Calculated properties

Within revPBE, xenotime-type LuPO4 is found to have a G_iso of 62.9 GPa, a polycrystalline elastic modulus E of 162 GPa, a Poisson's ratio of a randomly oriented polycrystal of 0.288, an elastic constant C11 of 223 GPa, an elastic constant C12 of 24.9 GPa and an elastic constant C13 of 90.7 GPa. As measured, LuPO4 (I41/amd) has a shear modulus of 73.3 GPa (Hill average of elastic constants measured by Brillouin scattering), a Young's modulus of 192.1 GPa (Hill average of elastic constants measured by Brillouin scattering), a Poisson's ratio of 0.31 (Hill average of elastic constants measured by Brillouin scattering), a C11 of 320 GPa (Brillouin scattering), a C12 of 36 GPa (Brillouin scattering) and a C13 of 115 GPa (Brillouin scattering).

Within BLYP, ScF3 [Pm-3m] is found to have a G_iso of 40.7 GPa, a polycrystalline elastic modulus E of 106 GPa, a Poisson's ratio of a randomly oriented polycrystal of 0.298, an elastic constant C11 of 225 GPa, an elastic constant C12 of 17.6 GPa and an elastic constant C13 of 17.6 GPa.

Rb2CuCl4 [Cmce] was studied in HSEsol, where its G_iso equals 8.88 GPa, its polycrystalline elastic modulus E equals 22.9 GPa, its Poisson's ratio of a randomly oriented polycrystal equals 0.290, its elastic constant C11 equals 42.7 GPa, its elastic constant C12 equals 11.1 GPa and its elastic constant C13 equals 11.1 GPa.

hcp Ho [P63/mmc] was studied in r²SCAN0 (remark: perhaps far from converged in the k-mesh), where its G_iso equals 37.7 GPa, its polycrystalline elastic modulus E equals 88.9 GPa, its Poisson's ratio of a randomly oriented polycrystal equals 0.181, its elastic constant C11 equals 98.6 GPa, its elastic constant C12 equals 30.3 GPa and its elastic constant C13 equals 11.7 GPa. Experiment gives Ho (P63/mmc) a shear modulus of 26.67 GPa (A3 (hexagonal)), a Young's modulus of 64.8 GPa (CRC handbook value), a Poisson's ratio of 0.231 (polycrystal, 295 K), a C11 of 76.5 GPa (295 K, measured values compiled by Hearmon), a C12 of 24.8 GPa (hcp, single crystal, 300 K) and a C13 of 21.5 GPa (hcp, 300 K).

dhcp La was studied in BEEF-vdW, where its G_iso equals 15.6 GPa, its polycrystalline elastic modulus E equals 38.8 GPa, its Poisson's ratio of a randomly oriented polycrystal equals 0.247, its elastic constant C11 equals 47.8 GPa, its elastic constant C12 equals 18.5 GPa and its elastic constant C13 equals 11.0 GPa. Measurements on it find a shear modulus of 14.9 GPa (dhcp), a Young's modulus of 38.4 GPa (hexagonal, 298 K) and a Poisson's ratio of 0.28 (dhcp, 300 K).

HgTe [F-43m] was studied in DFT (r2SCAN), where its G_iso equals 13.9 GPa, its polycrystalline elastic modulus E equals 37.4 GPa, its elastic constant C11 equals 50.5 GPa, its elastic constant C12 equals 35.0 GPa, its elastic constant C13 equals 35.0 GPa and its elastic constant C33 equals 50.5 GPa. Experimentally, HgTe (F-43m) has a shear modulus of 14.7 GPa, a Young's modulus of 39.4 GPa (290 K, Hill average from single-crystal stiffnesses), a C11 of 54.8 GPa (zincblende, 290 K) and a C12 of 38.1 GPa (zincblende, 290 K).

Within vdW-DF2, rock-salt HfN [Fm-3m] is found to have a G_iso of 128 GPa, a polycrystalline elastic modulus E of 326 GPa, a Poisson's ratio of a randomly oriented polycrystal of 0.274, an elastic constant C11 of 497 GPa, an elastic constant C12 of 112 GPa and an elastic constant C13 of 112 GPa. In experiments on it, the shear modulus is 202 GPa (cubic), the Young's modulus is 464 GPa (NaCl type), the Poisson's ratio is 0.25 (cubic), the C11 is 679 GPa (295 K, neutron scattering) and the C12 is 119 GPa (rock salt).

K2NiF4-type Sr2RuO4 was studied in DFT (PBE), where its G_iso equals 61.2 GPa, its polycrystalline elastic modulus E equals 160 GPa, its Poisson's ratio of a randomly oriented polycrystal equals 0.304, its elastic constant C11 equals 227 GPa, its elastic constant C12 equals 135 GPa and its elastic constant C13 equals 71.1 GPa. As measured, it has a shear modulus of 66.8 GPa (a Voigt average, at room temperature, from the elastic constants, on a single crystal), a C11 of 232 GPa (single crystal, 300 K, resonant ultrasound spectroscopy), a C12 of 128 GPa (single crystal, 4 K, pulse-echo ultrasound) and a C13 of 85 GPa (tetragonal layered perovskite, single crystal, 4 K, resonant ultrasound spectroscopy).